DFT results

MgIrCoAl(110) surface in F-43m, thickness t = 8.4 Å by hybrid DFT (HSE06) → calculated band gap 0.0 eV
SrRuO3 in P6_3/mmc by DFT (PBEsol) → magnetic moment 0.1 Bohr magnetons per atom; vs experimental value: SrRuO3 (orthorhombic distorted perovskite (GdFeO3 type), Pnma): saturation moment per atom 0.28 μB (high-field magnetization)